DFT results

| compound | symmetry | system | experiment | method | result |
|---|---|---|---|---|---|
| Hg2STe | Pmc21 | - | - | PET-OMat-S (machine-learned potential) | bulk modulus 41 GPa |
| rhombohedral CoAl6 | R-3m, rhombohedral | alternating spin-up and spin-down (0001) planes | - | PBEsol | electronic DOS in a window of about ±0.4 eV centered on the Fermi energy 0.488 states/eV per atom; maximum local spin moment 0.528 Bohr magnetons |
| ZrTa3Pt2Ge4 | Cm | +1% uniaxial strain along [001] | - | r2SCAN | distance from Ge to its farthest first-shell neighbor 2.966 Å; average transverse strain -0.352 % |
| orthorhombic Tl2Ag2SeS | Ima2, orthorhombic | - | - | PBEsol | ΔHf -0.20 eV/atom |
| orthorhombic ordered BeS0.2Te0.8 | Imm2, orthorhombic | - | - | r2SCAN | hole eff. mass (directional harmonic avg.) 0.351 m₀ |
| trigonal VPt2SSe5 | P3m1, trigonal | alternating spin-up and spin-down (10-10) planes | - | HSE06 | electronic DOS in a window of about ±0.4 eV centered on the Fermi energy 0.251 states/eV per atom; maximum local spin moment 1.792 Bohr magnetons |
| vacancy-ordered double perovskite cesium platinum iodide | - | - | volume = 38.59 Å³/atom (diffraction) | PBEsol | V/N 39.9 Å³ per atom |
| orthorhombic In6AlGaAs8 | Amm2, orthorhombic | - | - | PBEsol | ΔHf -0.23 eV/atom |